Computed values

Calculations on Nb4TiN5 [I4/mmm] with r²SCAN yield an electronic density of states near the Fermi level (within about 0.2 eV) of 0.431 states/eV per atom.
Calculations on LiSbTe2 [P-3m1] with HSE06@PBE yield a calculated widest gap in the density of states around EF of 0.968 eV and a calculated highest occupied to lowest unoccupied eigenvalue gap of 0.968 eV.
Calculations on tetragonal scheelite bismuth vanadate [I4_1/a] with MACE-MPA-0+D3(BJ) (machine-learned potential) yield an atomic volume of 12.9 Å^3/atom. Experimentally, BiVO4 (Pbcn) has a volume of 13.46 Å³/atom (diffraction).
With GGA-PBEsol, we obtain for a neutral hafnium vacancy defect (v(Hf)) in ordered Hf0.5Ti1.5CN [Pmm2] (32-atom cell, from the pure elements) (remark: doubtful) a formation energy of 6.18 eV.
Calculations on the (010) face of aluminum niobate [Pbcn] (16.9 Å film) with GGA-PBEsol yield a conduction band minimum below the vacuum level of 4.15 eV.
With SCAN, we obtain for a neutral F interstitial in SnGe [F-43m] (32-atom cell, Sn-rich) (remark: doubtful: it includes the strain energy of another functional's geometry) a formation energy of -2.03 eV.
With r²SCAN, we obtain for B3 aluminum phosphide a calculated band gap Eg of 1.93 eV. When it is measured, the band gap is 2.5 eV (0 K).
With r2SCAN+rVV10, we obtain for an atomically thin sheet of ordered W0.5Mo0.5Se2 [Pmmn] (1 layer) an ionization potential (IP) of 5.42 eV.
Calculations on a scandium dopant on a titanium site (Sc(Ti)) in rock salt titanium carbide [Fm-3m] (1 in 16) with r²SCAN yield a lattice parameter along the a axis of 4.352 Å, an avg. dopant–NN distance (6 neighbors) of 2.231 Å and an atomic volume change ΔΩ/Ω0 of 1.335 %.
With GGA-PBE, we obtain for the (100) face of SrHfRu2Ge2 [Pmn2_1] (6.6 Å film) a ⟨dNN⟩ of 2.571 Å, a separation of the film's two opposite outermost atomic planes of 5.327 Å and a closest atom–atom distance of 2.417 Å.
Calculations on the (0001) face of hcp lutetium (10.7 Å film) with r2SCAN+SOC yield a calculated band gap Eg of 0.00 eV. When bulk Lu (P63/mmc) is measured, the band gap is 0 eV (a metal, no gap).
Calculations on the (010) surface of RhPtO4 [Cmmm] (12.8 Å film) with GGA-PBE (remark: doubtful: it includes the strain energy of another functional's geometry) yield a surface energy γ of 0.83 J m⁻².